tetragonal In$_{3}$AlZn$_{2}$Ti$_{6}$ (I4mm)
functional: PET-OMAD-S (machine-learned potential)
remark: without LO-TO splitting
ω$_{max}$(Γ): 287 cm-1

hexagonal AcRbSe$_{2}$ (P6$_{3}$/mmc), lattice fixed to that of RbAcTe$_{2}$
functional: r2SCAN meta-GGA
remark: without LO-TO splitting
ω$_{max}$(Γ): 145 cm-1

KNaTeBr4Cl2 (C2)
functional: r2SCAN meta-GGA
remark: without LO-TO splitting
ω$_{max}$(Γ): 246 cm-1

cubic Cd$_{3}$GeN (Pm-3m)
functional: GGA-PBEsol
remark: without LO-TO splitting
ω$_{max}$(Γ): 387 cm-1

tetragonal silver cadmium iodide (I-42m), biaxially strained by -2.4% in the (100) plane
functional: r2SCAN meta-GGA
remark: without LO-TO splitting
ω$_{max}$(Γ): 145 cm-1

WC-type ruthenium monoboride, biaxially strained by +2.4% in the (11-20) plane
functional: PET-OMAD-S (machine-learned potential)
remark: without LO-TO splitting
ω$_{max}$(Γ): 525 cm-1

cubic indium phosphide (F-43m), +5.4% shear deformation between [001] and [110]
functional: GFN1-xTB (tight binding)
remark: without LO-TO splitting
ω$_{max}$(Γ): 338 cm-1
measured: unstrained InP (zinc blende (B3), F-43m): highest zone-centre phonon 306.9 cm⁻¹ (confocal micro-Raman)

orthorhombic GeCu$_{2}$O$_{4}$ (Fddd), +2% equibiaxial strain in (110), other strain components zero
functional: r2SCAN meta-GGA
remark: without LO-TO splitting
ω$_{max}$(Γ): 757 cm-1

tetragonal Ag$_{2}$Ti (P4/nmm)
functional: GGA-PBEsol
remark: without LO-TO splitting
ω$_{max}$(Γ): 296 cm-1

rhombohedral WLi$_{3}$O$_{3}$F$_{3}$ (R3)
functional: GGA-PBEsol
remark: without LO-TO splitting
ω$_{max}$(Γ): 927 cm-1

trigonal Al$_{3}$CuPt$_{2}$ (P-3m1)
functional: GGA-PBEsol
remark: without LO-TO splitting
ω$_{max}$(Γ): 303 cm-1

rhombohedral perovskite potassium niobate, +3% uniaxial strain parallel to [11-20]
functional: GGA-PBEsol
remark: without LO-TO splitting
ω$_{max}$(Γ): 582 cm-1
measured: unstrained KNbO3 (R3m): highest zone-centre phonon 600 cm⁻¹ (A1(TO) frequency)

BaSrPt2Ge6 (Amm2), -0.5% uniaxial strain along [001]
functional: PET-MAD-S 1.6 (machine-learned potential)
remark: without LO-TO splitting
ω$_{max}$(Γ): 217 cm-1

tetragonal MnBaSi (P4/nmm)
functional: rVV10
remark: without LO-TO splitting
ω$_{max}$(Γ): 352 cm-1

rhombohedral TiHf$_{2}$N$_{2}$ (R-3m), +3.38% shear deformation between [0001] and [1-100]
functional: PET-OMAD-S (machine-learned potential)
remark: without LO-TO splitting
ω$_{max}$(Γ): 571 cm-1

KGaSi (P63/mmc)
functional: DFT-LDA
remark: without LO-TO splitting
ω$_{max}$(Γ): 391 cm-1

orthorhombic Ag$_{4}$CaBaSi$_{4}$ (Cmmm)
functional: HSE06 hybrid DFT
remark: without LO-TO splitting
ω$_{max}$(Γ): 420 cm-1

Au2Al2Se3S (Pm)
functional: HSE06+D3
remark: without LO-TO splitting
ω$_{max}$(Γ): 472 cm-1

LaNiO2 (P4/mmm), -2.4% biaxial strain in the (001) plane, other dimensions held
functional: GGA-PBEsol
remark: without LO-TO splitting
ω$_{max}$(Γ): 639 cm-1

tetragonal AlGa$_{2}$In$_{2}$P$_{5}$ (I-4m2)
functional: GGA-PBEsol
remark: without LO-TO splitting
ω$_{max}$(Γ): 431 cm-1

cubic HfK$_{2}$TeO$_{6}$ (Fm-3m), +1.2% uniaxial strain parallel to [001]
functional: r²SCAN+D3(BJ)
remark: without LO-TO splitting
ω$_{max}$(Γ): 851 cm-1

orthorhombic BiLi$_{2}$Rb$_{4}$Sb (Amm2)
functional: HSE06 hybrid DFT
remark: without LO-TO splitting
ω$_{max}$(Γ): 425 cm-1

rhombohedral Ga$_{2}$InBAs$_{4}$ (R3m), biaxially strained by -2.4% in the (0001) plane
functional: PET-MAD-S 1.6 (machine-learned potential)
remark: without LO-TO splitting
ω$_{max}$(Γ): 623 cm-1

trigonal Al$_{2}$GaBAs$_{4}$ (P3m1)
functional: PET-MAD-S 1.6 (machine-learned potential)
remark: without LO-TO splitting
ω$_{max}$(Γ): 618 cm-1